formula  symmetry  observed  theory  static dielectric constant κ
AlC2LiN4  #58  -  r²SCAN+D4  9.5
sodium lutetium scandium oxide (Na2LuScO4)  #10  -  HSE06  14.9
K2Sn2O3  I213  -  r2SCAN  8.9
Be2Os(CN)6  Immm  -  PBEsol  4.4
Sc3Ga5O12  Ia-3d  -  r2SCAN  21.4
Be3O18Si6Y2  #192  -  r2SCAN  5.8
sodium magnesium fluoride  #161  -  r2SCAN  7.2
calcium thiocyanate  #14  -  r²SCAN+rVV10  6.7
ScMgCuAsP  P3m1  -  r2SCAN  25.7
O8Pb2Si3  #217  -  r2SCAN  6.7
cesium copper oxide (CsCu3O2)  #164  -  r2SCAN  8.0
cesium lithium cadmium sulfide (CsLiCdS2)  #156  -  r2SCAN  9.0
sodium tellurate  #13  -  r2SCAN  7.4
BF5Pb  #8  -  r2SCAN  16.0
lithium orthovanadate  #215  Li3VO4 (Pmn21): static permittivity 6.65 (powder, microwave dielectric measurement)  r2SCAN  6.4
K3SbS4  I-43m  -  r2SCAN  7.9
hexagonal yttrium oxide  #164  Y2O3 (Ia-3): static permittivity 15 (gate dielectric)  HSE06  19.1
lithium calcium bromide (LiCaBr3)  #44  -  r2SCAN  13.1
strontium lutetium aluminum oxide (Sr3LuAlO6)  #167  -  r2SCAN  14.0
lithium beryllium antimonide (LiBeSb)  #62  -  r²SCAN+rVV10  19.0
C2N3Tl  #44  -  r²SCAN+rVV10  9.1
NaPa3O8  Pm-3m  -  r²SCAN+rVV10  25.0
M′-type neodymium tantalate  -  NdTaO4 (M-type fergusonite, I2/a, C2/c): static permittivity 18.7 (ceramic, 300 K, infrared reflectivity fit)  r2SCAN  14.9
sodium hexafluoroantimonate  #148  -  r2SCAN  3.6
rubidium lutetium oxide (RbLuO2)  #166  -  r2SCAN  14.4
Cl2I3Sc  #15  -  r²SCAN+rVV10  9.7
KHgSnF6  P-1  -  r2SCAN  8.5
magnesium fluoride  #12  MgF2 (phase not stated): static permittivity 5.5 (radar frequency)  r²SCAN+rVV10  4.1
beryllium fluoride  #186  -  r²SCAN+rVV10  2.6
cesium niobium molybdenum oxide (CsNbMoO6)  #46  -  r2SCAN  43.7
LiCAF (LiCAF)  -  -  r²SCAN+rVV10  6.1
CN4Zr2  #164  -  r²SCAN+rVV10  17.6